First-principles data

r²SCAN+rVV10 predicts that SnAs4Se7 (No. 164) (+2.4% uniaxial strain along [11-20], other dimensions held) has an E(ε) − E(0) of 4.275 meV/atom and a σ (uniaxial, tension positive) of 2.428 GPa.

In experiments on VB2 (P6/mmm), the volume is 7.82 Å³/atom (diffraction). r2SCAN predicts that AlB2-type vanadium diboride (No. 191) has a V/N of 8 Å³/atom.

r2SCAN gives Mg2CdHg2Te5 (No. 22) a calculated band gap E_g of 0.9 eV.

HSE06 predicts that wurtzite indium monoantimonide (+2.4% uniaxial strain along [0001], other dimensions held) (remark: doubtful: the k-mesh, or the interpolation on it, may be too coarse) has an E(ε) − E(0) of 6.692 meV/atom and a σ (uniaxial, tension positive) of 2.489 GPa.

HSE06 predicts that Li2AgAsI6 (No. 148) (at 2 GPa) has a calculated minimum direct energy gap of 2.774 eV and a m_h* (harmonic average over directions) of 0.541 m_0.

PBEsol predicts that GdHgGa (No. 194) (+2% uniaxial strain along [1-100]) has an avg. transverse strain ε_T of -0.617 %.

Experiment gives AgAlO2 (P63/mmc) a volume of 11.09 Å³/atom (diffraction). r2SCAN predicts that delafossite AgAlO2 (R-3m) has a V/N of 11 Å³/atom.

PET-MAD-S 1.6 (machine-learned potential) predicts that HgSiCl6 (No. 148) has an elastic tensor component C11 of 41.90 GPa, an elastic tensor component C12 of 26.85 GPa, an elastic tensor component C13 of 22.93 GPa, an elastic tensor component C33 of 70.36 GPa and an elastic tensor component C44 of -1.77 GPa.

r2SCAN predicts that Sn3SeTe2 (No. 139) (at 4 GPa) has a V/N of 29 Å³/atom.

HSE06+D3 gives RuN3O3Cl (No. 186) a calculated density of 2.619 g/cm3, an avg. NN distance r_NN of 1.387 Å, a lattice parameter a of 7.232 Å, a c-axis lattice parameter of 6.343 Å and an average distance from the Cl site to its first coordination shell of 2.370 Å.

PBEsol gives Sr2PbO4 (P21/c) a CBM effective mass of 0.40 m_0.

PBEsol predicts that SrIn (No. 63) has an electronic density of states near the Fermi level (within about 0.2 eV) of 0.546 states/eV per atom, a Fermi-surface average of v_F of 5.231 10⁵ m/s, a G_VRH of 17.23 GPa, a modulus of elasticity (Hill average) of 43.11 GPa, a total energy with respect to the R-3m structure of -114.7 meV/atom and a Poisson's ratio (Voigt–Reuss–Hill average) of 0.251.